Computed values

## Pb5S2SeTe2 (space group I4mm, tetragonal)
MACE-MPA-0 (machine-learned potential) results
minimum optical phonon frequency ω_min at the Γ point (imaginary modes negative): -81.02 cm^-1

## anti-Ruddlesden-Popper Ca4Sb2O (space group I4/mmm)
PBEsol results
minimum optical phonon frequency ω_min at the Γ point (imaginary modes negative): 73.66 cm^-1

## Ni8GeSi7 (space group Pm)
MACE-MPA-0 (machine-learned potential) results
minimum optical phonon frequency ω_min at the Γ point (imaginary modes negative): 116.4 cm^-1

## lonsdaleite Si, -2.25% biaxial strain in the (0001) plane
MACE-MPA-0 (machine-learned potential) results
minimum optical phonon frequency ω_min at the Γ point (imaginary modes negative): 131.1 cm^-1

## GeCSi10 (space group Cm, monoclinic), +3.38% shear strain between [010] and [001]
PET-MAD-S 1.6 (machine-learned potential) results
minimum optical phonon frequency ω_min at the Γ point (imaginary modes negative): 115.7 cm^-1

## Cu2InAlO4 (space group P-3m1)
MACE-MPA-0+D3(BJ) (machine-learned potential) results
minimum optical phonon frequency ω_min at the Γ point (imaginary modes negative): 44.01 cm^-1

## HgNi2Si (space group P4/mmm, tetragonal), at 4 GPa
PET-OMat-S (machine-learned potential) results
minimum optical phonon frequency ω_min at the Γ point (imaginary modes negative): 67.95 cm^-1

## Ge7C (space group Pmn21)
GFN1-xTB (tight binding) results
minimum optical phonon frequency ω_min at the Γ point (imaginary modes negative): -104.3 cm^-1

## BAlAsBi (space group R3m, rhombohedral)
PBEsol results
minimum optical phonon frequency ω_min at the Γ point (imaginary modes negative): 64.32 cm^-1

## SnTi2Ba3O9 (space group P4/mmm, tetragonal)
rigid-ion Morse (force field) results
minimum optical phonon frequency ω_min at the Γ point (imaginary modes negative): 95.93 cm^-1

## GaCaGeH (space group P3m1, trigonal), +2% biaxial strain in the (0001) plane
r2SCAN results
minimum optical phonon frequency ω_min at the Γ point (imaginary modes negative): 134.1 cm^-1

## trigonal Te (space group P3121), -1.5% biaxial strain in the (0001) plane
PBE+D3(BJ) results
minimum optical phonon frequency ω_min at the Γ point (imaginary modes negative): 76.34 cm^-1

## Co4RuSi10 (space group C2/m, monoclinic)
PET-OMat-S (machine-learned potential) results
minimum optical phonon frequency ω_min at the Γ point (imaginary modes negative): 84.67 cm^-1

## B1 LiCl, +1.5% biaxial strain in the (110) plane
r2SCAN results
minimum optical phonon frequency ω_min at the Γ point (imaginary modes negative): 158.3 cm^-1
⟨ε∞⟩: 2.799
static refractive index n(0) averaged over directions: 1.673
measured: unstrained LiCl (Fm-3m): refractive index = 1.662 (at 589.3 nm, immersion method); unstrained LiCl (rocksalt, Fm-3m): electronic permittivity = 2.7 (long-wavelength electronic)

## MoP (space group P-6m2, hexagonal), -2.25% biaxial strain in the (0001) plane
PBE results
minimum optical phonon frequency ω_min at the Γ point (imaginary modes negative): 407.3 cm^-1

## ZnCoO2 (space group Cm, monoclinic)
rigid-ion Morse (force field) results
minimum optical phonon frequency ω_min at the Γ point (imaginary modes negative): 95.65 cm^-1

## Zn3S2Se (space group P3m1, trigonal), +1.2% biaxial strain in the (11-20) plane
PBE results
minimum optical phonon frequency ω_min at the Γ point (imaginary modes negative): 54.35 cm^-1

## Mg2Cd2S3Se (space group Pmm2, orthorhombic)
PET-MAD-S 1.6+D3(BJ) (machine-learned potential) results
minimum optical phonon frequency ω_min at the Γ point (imaginary modes negative): 45.41 cm^-1

## PtS2 (space group P-3m1, trigonal)
optB88-vdW results
minimum optical phonon frequency ω_min at the Γ point (imaginary modes negative): 288.9 cm^-1

## hexagonal GaInO3
PBEsol results
minimum optical phonon frequency ω_min at the Γ point (imaginary modes negative): 82.20 cm^-1
⟨ε∞⟩: 4.545

## Al2InSc3N6 (space group P3m1, trigonal), at 6 GPa
PET-OMAD-S (machine-learned potential) results
minimum optical phonon frequency ω_min at the Γ point (imaginary modes negative): 94.08 cm^-1

## GaN
r²SCAN+D3(BJ)-ATM results
minimum optical phonon frequency ω_min at the Γ point (imaginary modes negative): 142.3 cm^-1
⟨ε∞⟩: 5.396
static refractive index n(0) averaged over directions: 2.323
measured: electronic permittivity = 5.4 (wurtzite), refractive index = 2.5 (wurtzite)

## Al2Ga4PAs5 (space group Cm, monoclinic)
GFN1-xTB (tight binding) results
minimum optical phonon frequency ω_min at the Γ point (imaginary modes negative): 44.84 cm^-1

## SnMgO3 (space group R3m, rhombohedral), +2% biaxial strain in the (0001) plane
rev-vdW-DF2 results
minimum optical phonon frequency ω_min at the Γ point (imaginary modes negative): 42.53 cm^-1

## SnPdY (space group F-43m, cubic)
PBEsol results
minimum optical phonon frequency ω_min at the Γ point (imaginary modes negative): 128.0 cm^-1

## Ga2AlAs2Sb (space group Imm2), -2.25% uniaxial strain along [100]
LDA results
minimum optical phonon frequency ω_min at the Γ point (imaginary modes negative): 58.69 cm^-1

## CdZnS2 (space group P-4m2), -1.5% uniaxial strain along [100]
Stillinger-Weber (force field) results
minimum optical phonon frequency ω_min at the Γ point (imaginary modes negative): 131.5 cm^-1

## HgNiLaSi (space group Cmmm, orthorhombic)
SevenNet-0 (machine-learned potential) results
minimum optical phonon frequency ω_min at the Γ point (imaginary modes negative): 52.64 cm^-1

## RuCo2Si6 (space group P-3m1, trigonal)
MACE-MPA-0 (machine-learned potential) results
minimum optical phonon frequency ω_min at the Γ point (imaginary modes negative): 79.82 cm^-1

## Zr2PbCaO6 (space group P4/mmm, tetragonal)
MACE-MPA-0 (machine-learned potential) results
minimum optical phonon frequency ω_min at the Γ point (imaginary modes negative): -152.8 cm^-1

## Ge3S5Se (space group P3m1, trigonal)
PET-OMat-S+D3(BJ) (machine-learned potential) results
minimum optical phonon frequency ω_min at the Γ point (imaginary modes negative): 20.11 cm^-1

## α-Mg, -2.4% biaxial strain in the (11-20) plane
vdW-DF-cx results
minimum optical phonon frequency ω_min at the Γ point (imaginary modes negative): 132.4 cm^-1